Simulation summary

chalcopyrite MgSnAs₂ was studied in LDA, where its average volume per atom equals 26.7 Å3/atom. Ca₂Mg₃CdSb₄ [No. 8] was studied in PET-OMAD-S (machine-learned potential), where its average volume per atom equals 27.7 Å3/atom. Within HSE03+SOC, antiperovskite Ca₃AuN is found to have an average volume per atom of 22.4 Å3/atom. When it is measured, the volume is 22.42 Å³/atom (diffraction). Within LDA, W₂NbSb [No. 131] is found to have an average volume per atom of 16.7 Å3/atom. Within r2SCAN, In₂AlP₃ [No. 164] ((0001)-plane biaxial strain: -2%) is found to have an average volume per atom of 18.7 Å3/atom. InSiTe₃ [No. 162] (uniaxial strain ∥ [11̄00]: -0.8%) was studied in HSE06+D3, where its average volume per atom equals 31.3 Å3/atom. Within r2SCAN, La₂AgSi₃ [No. 187] is found to have an average volume per atom of 22.8 Å3/atom. Ag2ZrCl6 [R-3] (+2% biaxial strain in the (0001) plane) was studied in r2SCAN+D3(BJ), where its average volume per atom equals 24.9 Å3/atom. Within LDA, CdSe [R3m] is found to have an average volume per atom of 27.5 Å3/atom. When CdSe (P63mc) is measured, the volume is 28.05 Å³/atom (diffraction). ordered BaSe₀.₇₅Te₀.₂₅ [No. 139] was studied in PET-MAD-S 1.6 (machine-learned potential), where its average volume per atom equals 38.3 Å3/atom. Within SevenNet-0 (machine-learned potential), RbK₂ReO₄ [No. 82] (under an applied pressure of 15 GPa) is found to have an average volume per atom of 15.5 Å3/atom. Within LDA, ordered Sc₀.₅In₀.₅N [No. 166] is found to have an average volume per atom of 11.6 Å3/atom. Within rVV10, Cu₂VTeS₃ [No. 8] is found to have an average volume per atom of 22.7 Å3/atom. Within BEEF-vdW, Cd₅STe₂Se₂ [No. 1] is found to have an average volume per atom of 32.2 Å3/atom. BeHg3S4 [I-42m] was studied in MACE-MPA-0 (machine-learned potential), where its average volume per atom equals 23.0 Å3/atom. Within HSE06, BaZnGa₃ [No. 119] is found to have an average volume per atom of 22.3 Å3/atom. L10 AgPd [No. 123] (1/1 superlattice) was studied in r2SCAN, where its average volume per atom equals 16.0 Å3/atom. Within r2SCAN50, CsAlSeS [Ama2] is found to have an average volume per atom of 35.9 Å3/atom. Within PET-OMat-S (machine-learned potential), MoRuRhPt [No. 47] is found to have an average volume per atom of 14.6 Å3/atom. Within WC, cubic perovskite BaNbO₃ [No. 221] is found to have an average volume per atom of 13.6 Å3/atom. As measured, it has a volume of 13.18 Å³/atom (diffraction). Within PBEsol, Ba₂CaZn₃O₃S₃ [No. 146] is found to have an average volume per atom of 19.3 Å3/atom. Within r2SCAN, Ru2Si [P-62m] is found to have an average volume per atom of 13.4 Å3/atom. MnAgGa [No. 194] was studied in PET-OMat-S (machine-learned potential), where its average volume per atom equals 16.0 Å3/atom. CsRbPb2Cl6 [Pmn21] was studied in PBEsol, where its average volume per atom equals 31.4 Å3/atom.